First-principles data

At the GGA-PBE level, a two-dimensional structure of HfZrTaS<sub>6</sub> shows a density of states N(E) averaged over approximately E<sub>F</sub> ± 0.2 eV of 0.329 states/eV per atom.
As measured, InSb (F-43m) has a volume of 34.12 Å³/atom (diffraction). According to BLYP, wurtzite InSb has a V/N of 39.2 Å3/atom.